K4W2OCl10 (I4/mmm): theory against experiment

Lattice constant a. Experiment gives 7.132 Å (diffraction). Calculations give 7.044 Å with r²SCAN.

Volume. Measurements give 26.40 Å³/atom (diffraction). Calculations give 25.49 Å³/atom with r2SCAN+rVV10 and 25.7 Å³/atom with r2SCAN+U+rVV10.

Lattice constant c. Experiment gives 17.648 Å (diffraction). Calculations give 17.82 Å with r²SCAN.